Within PBEsol ΔSCF, scaled to measurement, Cs2LiLuCl6 (Fm-3m) is found to have a predicted lowest Ce³⁺ 4f → 5d excitation energy of 3.60 eV.